NbSn2 (Fddd): calculated and measured properties

Superconducting temperature
- calculated, r2SCAN, by McMillan's formula: 6.5 K
- calculated, r²SCAN: 6.5 K
- calculated, anisotropic Eliashberg theory in PBEsol: 2.7 K
- calculated, r2SCAN, by Allen and Dynes formula: 7.2 K
- calculated, isotropic Eliashberg theory in PBEsol: 2.2 K
- lab: 2.68 K
- lab: 2.6 K
- lab: 2.65 K